Simulation summary

When Hf3TaCN3 (P3m1) is calculated with PET-OMat-S (machine-learned potential), the shear modulus (Hill average) is 143.7 GPa, the Young's modulus (Hill average) is 362.2 GPa, the elastic constant C11 is 477.9 GPa, the elastic constant C12 is 141.5 GPa, the elastic constant C13 is 129.9 GPa and the elastic constant C33 is 510.4 GPa.

When Ba4Li3AgP4 (Imm2) is calculated with r2SCAN+rVV10, the formation energy is -1.06 eV/atom.

When AuCu3Hg4 (P4/mmm) (keeping the AuCu3Zn4 lattice) is calculated with r2SCAN meta-GGA, the mean distance to the nearest neighbour is 2.592 Å and the mean distance from the Hg site to its 12 nearest neighbours is 2.664 Å.

When Pt2AuZn3 (P4/mmm) (at 4.5 GPa) is calculated with OFR2, the density of states within about 0.2 eV of the Fermi level is 0.258 states/eV per atom.

We ran PET-OMAD-S (machine-learned potential) on La2AgIn3 (P3m1) and found that its shear modulus (Hill average) is 28.92 GPa, its Young's modulus (Hill average) is 74.09 GPa, its elastic constant C11 is 104.2 GPa, its elastic constant C12 is 54.08 GPa, its elastic constant C13 is 35.35 GPa and its elastic constant C33 is 68.66 GPa.

We ran DFT (PBEsol) on ordered Ga0.5Al0.5P0.75Sb0.25 (C2) (remark: without LO-TO splitting) and found that its highest zone-center phonon is 430 cm-1.

We ran MACE-MPA-0 (machine-learned potential) on InGaAlAs3 (Cc) and found that its volume is 25.4 Å³/atom.

We ran LDA+SOC on SbSAt (P21/m) (remark: doubtful) and found that its electron effective mass is 0.12 m_e.

When CsRb2Cl3 (P-3m1) is calculated with N12, the shear modulus (Hill average) is 7.52 GPa, the Young's modulus (Hill average) is 19.09 GPa, the elastic constant C11 is 22.53 GPa, the elastic constant C12 is 7.58 GPa and the elastic constant C13 is 10.35 GPa.

When BeCdSn2As4 (I-4) is calculated with r2SCAN meta-GGA, the formation energy is -0.21 eV/atom.

When NbFeCoSi (F-43m) is calculated with r2SCAN meta-GGA, the magnetic moment is 0.50 μB/atom.

We ran DFT (PBEsol) on VMo2CrO6 (R3) (external pressure of 4 GPa) and found that its lowest optical phonon at the zone centre (negative if imaginary) is 225.1 cm⁻¹.

When TiCo4Cu3 (I4/mmm) is calculated with SOGGA, the theoretical band gap is 0.00 eV.

When CaFeOS (P21) (-2.4% biaxial strain in the (100) plane) is calculated with HSE06 hybrid DFT, the volume is 17.3 Å³/atom. Measurements on unstrained CaFeOS (P63mc) find a volume of 17.29 Å³/atom (293 K, diffraction).

When rock-salt CaO (Fm-3m) is calculated with N12, the volume is 13.4 Å³/atom. Experimentally, it has a volume of 13.92 Å³/atom (298 K, diffraction).

We ran DFT (PBEsol) on ordered ZnS0.25Se0.75 (P3m1) (external pressure of 3 GPa) and found that its lowest optical phonon at the zone centre (negative if imaginary) is 41.02 cm⁻¹.

When YLuV2Se8 (I-4) (+1.5% biaxial strain in (001), no Poisson relaxation) is calculated with DFT (PBEsol), the lowest optical phonon at the zone centre (negative if imaginary) is 37.53 cm⁻¹.

When ZrPt3Si2 (P6/mmm) is calculated with BEEF-vdW, the volume is 16.6 Å³/atom.

When Rb2PdF2I2 (Pmm2) is calculated with RS-DDH, the theoretical band gap is 2.86 eV.

When ordered In0.2Al0.8P0.8Sb0.2 (R3m) (uniaxial strain ε = +3% along [11-20]) is calculated with r2SCAN meta-GGA (remark: without LO-TO splitting), the highest zone-center phonon is 462 cm-1.

When orthorhombic WP is calculated with r2SCAN meta-GGA, the density of states within about 0.2 eV of the Fermi level is 0.363 states/eV per atom.

When Pt3Al (Pm-3m) ((110) plane strained biaxially by +0.8%) is calculated with DFT (PBEsol), the theoretical band gap is 0.00 eV.

When ordered Rb0.8K0.2H (R-3m) (keeping the Cs4KH5 lattice) is calculated with r2SCAN meta-GGA (remark: without LO-TO splitting), the highest zone-center phonon is 670 cm-1.

When GaAl2PAs2 (P3m1) ((0001) plane strained biaxially by -1.2%) is calculated with DFT (PBEsol), the energy relative to the unstrained cell is 3.588 meV/atom and the mean in-plane stress, positive in tension is -2.120 GPa.

We ran DFT-LDA on Cd3SSeTe (Imm2) and found that its formation energy is -0.50 eV/atom.

We ran Stillinger-Weber (force field) on Hg3Zn5S5Se3 (P3m1) and found that its elastic constant C44 is 24.97 GPa, its Poisson's ratio (Hill average) is 0.343, its longitudinal speed of sound in a polycrystal is 4.287 km/s, its transverse speed of sound in a polycrystal is 2.098 km/s and its elastic Debye temperature is 247.6 K.

We ran SevenNet-0 (machine-learned potential) on Ga6PN3Sb2 (Cm) and found that its bulk modulus is 40 GPa.

When SrCaS2 (R-3m) is calculated with TASK, the hole mass (harmonic mean over directions) is 0.619 m_e.

We ran r2SCAN meta-GGA on Ga3AlBP5 (R3m) and found that its theoretical smallest direct gap is 1.028 eV.

We ran HSE06 hybrid DFT on ordered K2NaP0.5As0.5 (P-6m2) (keeping the K4Na2PSb lattice) (remark: without LO-TO splitting) and found that its highest zone-center phonon is 157 cm-1.

We ran mBEEF on ordered AlP0.8Sb0.2 (R3m) (remark: doubtful: it includes the strain energy of another functional's geometry) and found that its formation energy is -0.62 eV/atom.

When HfZrIn (P4/nmm) is calculated with r2SCAN meta-GGA, the volume is 23.1 Å³/atom.